DFT results

formula & space group & case & method & remark & result & measured \\
\hline
Ru2CaS4O2 & C2 & - & TASK & - & N(E) within ~0.4 eV of EF 0.561 states/eV per atom & - \\
barium copper oxide Ba2Cu2O3 & C2/m & - & DFT-r2SCAN & - & V/N 21.1 Å^3/atom & - \\
Ag-Au compound Ag2Au & I4/mmm & under biaxial strain of +1% in the (001) plane & DFT-PBEsol & - & theoretical band gap 0.00 eV & - \\
Lu2Ti2O7 & C2/m & - & DFT-r2SCAN & doubtful & electron band mass 2.54 m0 & - \\
BaTeF6 & Fm-3m & - & DFT-r2SCAN & doubtful: two programs disagree under PBEsol & electron band mass 1.36 m0 & - \\
zinc sulfide ZnS & P3m1 & under biaxial strain of -0.5% in the (10-10) plane & DFT-r2SCAN & without LO-TO splitting & top zone-centre optical mode 345 cm⁻¹ & unstrained ZnS (F-43m): highest zone-centre phonon 276.9 cm⁻¹ (inelastic neutron scattering at room temperature) \\
Al-Ni-In compound Al2Ni3In & R-3m & - & r2SCAN+rVV10 & - & V/N 13.8 Å^3/atom & - \\
magnesium indium selenide MgIn2Se4 & P-42m & - & rMGGAC & - & theoretical minimum direct band gap 2.353 eV & - \\
Ba2SrCl6 & P-62m & - & PET-OMAD-S+D3(BJ) (machine-learned potential) & - & single-crystal elastic constant C44 22.74 GPa; νH 0.302; speed of sound (longitudinal, polycrystalline) 4.109 km/s; isotropic aggregate VS 2.189 km/s; Debye characteristic temperature from elastic data 246.5 K & - \\
lead telluride PbTe3 & P4/mmm & same cell size and shape as SnTe3 & MS-PBEl & doubtful & N(E) within ~0.2 eV of EF 0.438 states/eV per atom; Fermi velocity averaged over the Fermi surface 10.32 10⁵ m/s & - \\
Ta-Pt compound TaPt2 & Immm & - & PET-OMat-S (machine-learned potential) & - & isotropic shear modulus μ (Hill approximation) 108.0 GPa; Hill Young's modulus EH 282.7 GPa; relative energy E_rel (reference: I4/mmm structure) 0.040 meV atom⁻¹; νH 0.309; speed of sound (longitudinal, polycrystalline) 4.455 km/s; isotropic aggregate VS 2.344 km/s & - \\
Fe-Zn compound Fe3Zn & R-3m & - & MACE-MPA-0 (machine-learned potential) & - & V/N 12.2 Å^3/atom & - \\